First-principles data

KTlPb2Br6 in R3
functional: rev-vdW-DF2
V/N: 38.9 Å³/atom

NbWMo2 in Imm2
functional: HSE06
V/N: 16.0 Å³/atom

MgSnN2 (magnesium tin nitride) in I-42d, under uniaxial strain of +2% in the [100] direction
functional: PBEsol
V/N: 14.0 Å³/atom

SnSi7 in P-4m2, ε_biax = +2.4% in the (001) plane
functional: GFN1-xTB (tight binding)
V/N: 23.6 Å³/atom

BaSrCa2O4 in P4/mmm
functional: rigid-ion Morse (force field)
V/N: 16.4 Å³/atom

MgY3O in Pm-3m
functional: PBEsol
V/N: 21.8 Å³/atom

AuPSe4 in P-1
functional: PET-OMat-S+D3(BJ) (machine-learned potential)
V/N: 27.0 Å³/atom

NiGe (nickel monogermanide) in Pm-3m
functional: r²SCAN+rVV10
V/N: 12.5 Å³/atom
experiment: NiGe (Pnma): volume 13.40 Å³/atom (diffraction)

Ga3B2P3Sb2 in R3m
functional: PBEsol
V/N: 19.2 Å³/atom

TaMo7 in P4/mmm
functional: SOGGA11
V/N: 15.9 Å³/atom

Na2ZnSiSe2S2 in C2
functional: optPBE-vdW
V/N: 23.9 Å³/atom

TbRu2B2 in I4/mmm, -0.5% uniaxial strain along [110]
functional: PBEsol
V/N: 13.8 Å³/atom

2H-CuAlO2 in P63/mmc, -0.8% biaxial strain in the (10-10) plane
functional: HSE06
V/N: 9.8 Å³/atom
experiment: unstrained CuAlO2 (P63/mmc): volume 9.99 Å³/atom (diffraction)

CaLa2SnO6 in R3
functional: PBEsol
V/N: 14.4 Å³/atom

HfCo2Au in P4/mmm
functional: BEEF-vdW
V/N: 14.6 Å³/atom

Cs2SnH6 in Fm-3m
functional: PET-OMat-S (machine-learned potential)
V/N: 20.7 Å³/atom